BaSr3In4N4 [I4mm, #107] by PBEsol -> polycrystalline longitudinal elastic wave velocity v_l 4.214 km s⁻¹, polycrystalline shear wave velocity 2.381 km s⁻¹, elastic-constant Debye temperature T_D 285.8 K
Cu2Ga2STe3 [C2, #5] by DSH+SOC -> computed E_g 1.6 eV
Be2CdZnTe4 [P3m1] by PBEsol -> C13 28.25 GPa, C33 115.9 GPa, C44 19.06 GPa, isotropic Poisson ratio (VRH) 0.293, polycrystalline longitudinal elastic wave velocity v_l 3.868 km s⁻¹, polycrystalline shear wave velocity 2.092 km s⁻¹
Cd4S3Se [I4/mmm, #139] by MS2 -> computed minimum direct energy gap 1.174 eV
ScRuCo2C [P4/mmm, #123], +2% biaxial strain in the (001) plane by r2SCAN -> total magnetic moment per atom 0.3 Bohr magnetons per atom
rutile ruthenia, +0.5% uniaxial strain along [100] by AM05 -> V/N 10 Å³ per atom [experimental value: unstrained RuO2 (P42/mnm): volume = 10.45 Å³/atom (diffraction)]
D019 WCo3 [P63/mmc], -3% biaxial strain in the (0001) plane, other dimensions held by PBEsol (remark: without LO-TO splitting) -> highest phonon wavenumber at q = 0 (without LO–TO splitting) 354 1/cm
Zn4S2SeTe [I-42m, #121] by AM05 (remark: doubtful: it includes the strain energy of another functional's geometry) -> formation energy from the elements -0.6 eV atom⁻¹
Ga5P4As [I-4m2] by PET-OMAD-S+D3(BJ) (machine-learned potential) -> formation energy from the elements -0.4 eV atom⁻¹
C5Bi4 [R3c, #161] by r2SCAN (remark: doubtful: it includes the strain energy of another functional's geometry) -> formation energy from the elements 1.5 eV atom⁻¹
BaCaTe2 [P4/mmm, #123] by r2SCAN+D3(BJ) -> static dielectric constant κ 17
Sc3Co6AlIn2 [C2/m, #12] by r2SCAN -> near-Fermi-level density of states (DOS, window half-width ≈ 0.4 eV) 0.418 states/eV per atom
SrZnCuGe2 [I-4m2, #119] by PBEsol (remark: doubtful: two programs disagree under PBEsol) -> minimum optical phonon frequency ω_min at the Γ point (imaginary modes negative) 48.97 1/cm
copper germanium sulphide [Imm2, #44] by LDA -> near-Fermi-level density of states (DOS, window half-width ≈ 0.2 eV) 0.090 states/eV per atom
WMo2S2Se4 [Cm, #8], +2.4% uniaxial strain along [010] by r2SCAN+D3(BJ) -> strain-induced change in total energy 6.297 meV per atom, σ_uniaxial (tensile > 0) 4.172 GPa
MgCu2GeTeSe3 [Cm, #8] by PBEsol -> Voigt–Reuss–Hill shear modulus 21.78 GPa, Hill-averaged Young's modulus 58.32 GPa, highest Γ-point phonon frequency of the simulation cell 279.7 1/cm, mixing enthalpy with respect to I-42m MgCu2GeSe4 and I-42m MgCu2GeTe4 8.939 meV per atom, isotropic Poisson ratio (VRH) 0.339, polycrystalline longitudinal elastic wave velocity v_l 4.152 km s⁻¹